TiHfCN (No. 160), (11-20) surface plane, 9.4 Å slab by DFT (PBEsol) -> WF 3.41 eV
Li<sub>2</sub>AuP (No. 194), (0001) surface plane, 11.7 Å slab by r²SCAN+SOC -> WF 1.68 eV
MoCo<sub>2</sub>B<sub>4</sub> (No. 71), (0 0 1) surface plane, 6.2 Å slab by DFT (r2SCAN) -> WF 5.11 eV
MnNi<sub>2</sub>Ge<sub>2</sub> (No. 63), (0 0 1) surface plane, 4.8 Å slab by DFT-LDA (remark: doubtful) -> WF 5.21 eV
TiVSi<sub>4</sub> (No. 38), (0 1 0) surface plane, 8.6 Å slab by rVV10 -> WF 4.63 eV
FeB-type TiSi (Pnma), (100) surface, 12.9 Å film by DFT (PBE) -> WF 2.93 eV
TiNbC<sub>2</sub> (No. 166), (10-10) surface plane, 4.5 Å slab by DFT (PBE) -> WF 4.15 eV
Ni<sub>4</sub>As<sub>3</sub>Bi (No. 44), (1 0 0) surface plane, 7.3 Å slab by DFT-LDA -> WF 4.87 eV
CdGeSe<sub>3</sub> (No. 160), 2D sheet, 1 monolayer by DFT (r2SCAN) (remark: doubtful) -> WF 6.52 eV
PdSi (P4/nmm), (001) surface, 5.0 Å film by DFT (r2SCAN) -> WF 4.35 eV
W (Im-3m), (111) surface, 5.5 Å film by DFT (PBEsol) -> WF 4.29 eV [experimental value: work function 4.39 eV (single crystal, (111) face, Nichols data set)]
CeS (cerium monosulfide) (No. 225), (1 1 0) surface plane, 11.9 Å slab by DFT (PBEsol) -> WF 2.45 eV [experimental value: CeS (phase not stated): work function 3.95 eV (1700 K, thermionic emission)]
hcp Al (P63/mmc), (10-10) surface, 7.4 Å film by DFT (PBEsol) -> WF 4.29 eV [experimental value: Al (Fm-3m): work function 4.26 eV]
Co2CuAl (C2/c), (001) surface, 6.2 Å film by DFT (PBEsol) -> WF 4.81 eV
hcp titanium, (0001) surface plane, 16.2 Å slab by DFT (PBEsol) -> WF 4.52 eV [experimental value: work function 4.6 eV ((0001) face)]
SrLa (No. 187), (11-20) surface plane, 15.4 Å slab by optB88-vdW -> WF 1.35 eV
PtPdGeSi (Pmn21), (100) surface, 7.1 Å film by DFT (PBEsol) -> WF 4.77 eV
HfTa<sub>2</sub>C<sub>3</sub> (No. 71), (0 0 1) surface plane, 9.6 Å slab by DFT (PBE) -> WF 4.29 eV
TaSSe (No. 186), 2D sheet, 3 ML by PBE+D3(BJ) (remark: doubtful) -> WF 5.72 eV
TaWMo (No. 107), (1 0 0) surface plane, 9.5 Å slab by r²SCAN+rVV10 -> WF 4.32 eV
Nb<sub>3</sub>Co<sub>8</sub> (No. 12), (1 0 0) surface plane, 8.0 Å slab by DFT (PBE) -> WF 4.27 eV
MgNSe<sub>3</sub> (No. 148), 2D sheet, 2 ML by DFT-LDA -> WF 5.55 eV
B20 RhGe (P213), (001) surface, 9.7 Å film by DFT (PBE) -> WF 4.47 eV
CoAl<sub>3</sub> (No. 221), (1 1 1) surface plane, 8.7 Å slab by DFT (PBE) -> WF 4.27 eV
Au (Fm-3m), (111) surface, 21.2 Å film by DFT (PBEsol) -> WF 5.30 eV [experimental value: work function 5.26 eV (fcc, single crystal, (111) face)]
Ru<sub>2</sub>PtNi (No. 8), (0 1 0) surface plane, 6.6 Å slab by DFT (r2SCAN) -> WF 4.67 eV
ordered Mg<sub>0.5</sub>Zn<sub>0.5</sub>, (100) slab, ~8 Å slab cut parallel to {11-20} of the hexagonal parent structure, with Cd occupying the outermost Mg sites by AM05 -> WF 3.71 eV
TiAl (titanium aluminide) (No. 47), (1 1 0) surface plane, 7.1 Å slab by DFT-LDA -> WF 4.38 eV
La<sub>2</sub>Cu<sub>2</sub>In (No. 127), (1 0 1) surface plane, 5.3 Å slab by DFT (PBE) -> WF 2.71 eV
AlB2-type ThAl<sub>2</sub>, (11-20) surface plane, 6.6 Å slab by BLYP -> WF 3.68 eV
ThTl<sub>3</sub> (No. 221), (1 1 1) surface plane, 8.2 Å slab by r²SCAN+SOC -> WF 3.82 eV
TaNbSe8 (P422), (100) surface, 17.7 Å film by DFT (PBE) -> WF 5.32 eV